Calculated properties

r2SCAN predicts that trigonal LaMg6Sn2 (#164) has a density of 3.93 g/cm^3, an energy above the convex hull of competing phases of 69 meV atom⁻¹, a cohesive energy per atom of 2.57 eV/atom and a density of states at the Fermi level of 0.43 per eV per atom. When MgWO4 (P2/c) is measured, the band gap is 4.06 eV (wolframite, monoclinic). DD-r2SCANH with spin-orbit coupling predicts that wolframite-type magnesium tungsten oxide has a computed energy gap of 5.84 eV. r2SCAN gives orthorhombic HgMg2S3 (#43) an electronic part of the relative permittivity at the r²SCAN level of 4.85. r2SCAN+rVV10 predicts that a neutral Se vacancy in olivine-type Mg2Se4Sn has a M_tot(with vacancy) − M_tot(pristine) of 0.00 μ_B. r2SCAN+rVV10 predicts that orthorhombic Li2NO2P (#36) has a V/N of 9.4 Å3/atom. PBEsol predicts that monoclinic Sc5SiTe5 (#12) has an area-weighted mean surface energy from the Wulff construction of 0.52 J m⁻², an area fraction of the dominant facet family in the Wulff shape of 38 %, a flatness of the equilibrium crystal shape of 1.111, an elongation of the Wulff shape of 1.15, a sphericity of the Wulff shape of 0.83 and a formation energy ΔE_f for a 5 nm crystallite of -1.040 eV/atom. r2SCAN gives a neutral Al vacancy in monoclinic Al3GaN4 (#6) a M_tot(with vacancy) − M_tot(pristine) of 3 μ_B. G₀W₀@r2SCAN predicts that orthorhombic CdN2Si (#33) has a computed G0W0 band gap of 3.02 eV. HSE06 predicts that PbUO4 (Pbcm) has a formation energy of -2.61 eV/atom. r2SCAN+rVV10 gives the (100) surface of Hg3ZnS4 (P-43m) a surface energy γ of 0.35 J m⁻². r2SCAN predicts that a (211)-oriented surface of cubic Lu2Sn2O7 (lutetium stannate) (#227) (remark: may be polar) has a surface energy γ of 1.94 J m⁻². r2SCAN gives Zr2Zn3Al (R-3m) a shear modulus of 75 GPa and an E-modulus of 186 GPa. r2SCAN gives a (001)-oriented surface of monoclinic CuCrP2Se6 (copper chromium selenophosphate) (#5) an ionization potential of 5.23 eV. r2SCAN+rVV10 gives tetragonal HgSe4SiTl2 (#121) a hole effective mass in the heaviest direction of 3.99 m_e, an energy separation between the highest and second-highest valence bands at the VBM k-point of 0.68 eV, a smallest energy separation to the next band among states near the valence band maximum of 0.47 eV and a splitting between the spin-up and spin-down valence band maxima of 0.00 eV. r2SCAN predicts that a (10-17)-oriented surface of rhombohedral Fe4Ga2Rh (#166) has a surface energy γ of 1.87 J m⁻². As measured, SrY2Se4 (Pnma) has a density of 5 g/cm³ (CaFe2O4 type, X-ray density). r2SCAN+rVV10 gives SrY2Se4 (Pnma) a density of 5.01 g/cm^3, an energy above the convex hull of competing phases of -34 meV atom⁻¹ and a cohesive energy per atom of 5.34 eV/atom.